Computed values

γ-BiB3O6 [P2_1/c] by r²SCAN -> volume per atom 9.1 A^3/atom; vs experimental value: BiB3O6 (C2): volume 11.13 Å³/atom (diffraction)